Calculated properties

[optB86b-vdW] melilite-type CdSr₂Ge₂OS₆: theoretical Eg (direct) = 2.37 eV [measured: band gap 2.95 eV (optical)]
[r2SCAN+D4] 1T-titanium(IV) selenide (P3̄m1, trigonal) (remark: without LO-TO splitting): maximum zone-center phonon frequency (no LO-TO splitting) = 301 cm-1
[mTASK] CsScSe₂O₆ (Pnma, orthorhombic), single point on the r2SCAN geometry: theoretical electronic band gap = 5.74 eV [measured: optical gap 5.2 eV (298 K, UV-vis diffuse reflectance)]
[revPBE] CrCl2 (Pnnm) (remark: it relaxed far from the starting structure; in its own antiferromagnetic order): magnetization M = 0.00 μB/atom
[B3LYP] dimagnesium silicide (Fm3̄m, cubic): zone-center TO phonon frequency = 264 cm-1 [measured: zone-centre TO phonon 267 cm⁻¹ (fluorite, infrared-active F1u mode)]
[revPBE] brucite (MDH): highest zone-center phonon frequency with LO-TO splitting = 3795 cm-1
[r²SCAN] perovskite calcium metastannate: theoretical electronic band gap = 3.25 eV [measured: band gap 4.4 eV (orthorhombic perovskite)]
[GGA-PBEsol] Ag₂Y (I4/mmm, tetragonal): mean atomic volume = 20.5 Å3/atom